DFT results

yttrium nickel borocarbide (#139) by HSEsol -> bulk modulus 206 GPa [experiment: bulk modulus = 201.6 GPa (single crystal, 77 K, from ultrasonic single-crystal elastic constants)]
cerium(III) oxide (#164) by RPBE -> spin moment of Ce 0.83 μB